Q: What does r2SCAN give for AgKNa<sub>2</sub>O<sub>2</sub> (Pnnm, #58)?
A: The relative coherence contribution to the lattice thermal conductivity at 300 K (r2SCAN) is 8 %, the max/min LTC anisotropy at 300 K (DFT-r2SCAN + BTE) is 1.28, the lattice thermal conductivity along the least conductive direction at 300 K (BTE, r2SCAN) is 2.30 W/(m K), the largest principal value of the r2SCAN BTE lattice thermal conductivity tensor at 300 K is 2.95 W/(m K), the MFP below which phonons contribute 50% of κ<sub>lat</sub> at 300 K (r²SCAN, BTE) is 12.9 nm and the isotopically pure average lattice thermal conductivity at 300 K (r2SCAN, BTE) is 2.72 W/(m K).

Q: What does rev-vdW-DF2 give for AsBrCl4 (F-43m) (remark: the magnetic order is undecided)?
A: The magnetic moment per atom is 0.10 μ_B/atom.

Task: estimate the r2SCAN result for MgMn<sub>3</sub>S<sub>4</sub> (Pm-3m, #221).
Answer: maximum local moment m<sub>max</sub> 4.31 Bohr magnetons, magnetization 0.00 T and magnetic energy difference ΔE = E<sub>other</sub> − E<sub>FM</sub> (lowest-energy other order) -111 meV per magnetic atom

Q: What does r2SCAN give for CaPbPd (P-62m, #189)?
A: The formation energy per atom is -0.69 eV per atom.

Task: estimate the r2SCAN result for CaF<sub>8</sub>Pb<sub>3</sub> (I4/mmm, #139).
Answer: magnetic moment per atom 0.00 μ_B/atom

Q: What does r²SCAN, of the electrons alone, at long wavelengths give for La3SbO7 (Cmcm)?
A: The index of refraction (n) is 2.045 and the optical anisotropy Δn is 0.036.

Q: What does r²SCAN+rVV10 give for BaCd<sub>3</sub>LiP<sub>3</sub> (R3m, #160)?
A: The formation energy per atom is -0.67 eV per atom.

Q: What does phonons alone in PBEsol, at 300 K give for As<sub>3</sub>STh<sub>2</sub> (P4mm, #99)?
A: The electron λ<sub>mfp</sub>(300 K) is 7.9 nm.

Q: What does a calculation of effective masses (r²SCAN on HSE06's structure, without spin-orbit coupling) give for CdSbS2Cl (Pnma)?
A: The energy separation between the VBM and the opposite-spin valence band edge is 0.00 eV and the average effective mass of the heavier carrier (r2SCAN) is 2.73 m0.

Task: estimate the G0W0 with spin-orbit coupling result for BeGa<sub>2</sub>Se<sub>4</sub> (I-42m, #121).
Answer: computed energy gap 2.68 eV

Task: estimate the r2SCAN result for H<sub>2</sub>O<sub>4</sub>RbTa (P31m, #157).
Answer: volume per atom 12.2 Å³/atom

Q: What does HSE06 give for AsNThZn (P4/nmm, #129)?
A: The computed energy gap is 1.10 eV.

Task: estimate the r²SCAN+rVV10 result for KS<sub>2</sub>Y (R-3m, #166).
Answer: volume per atom 25.5 Å³/atom
In the lab, it shows a volume of 25.54 Å³/atom (293 K, diffraction).

Q: What does r2SCAN give for KO<sub>12</sub>Th<sub>2</sub>V<sub>3</sub> (C2/c, #15)?
A: The volume per atom is 13.3 Å³/atom.

Q: What does r²SCAN+rVV10 give for Al<sub>7</sub>H<sub>4</sub>Li<sub>5</sub> (R-3m, #166)?
A: The computed energy gap is 0.00 eV.

Task: estimate the PBEsol result for LaIrCd2 (Cmcm).
Answer: ρ 10.46 g/cc and N(E<sub>F</sub>) 0.61 per eV per atom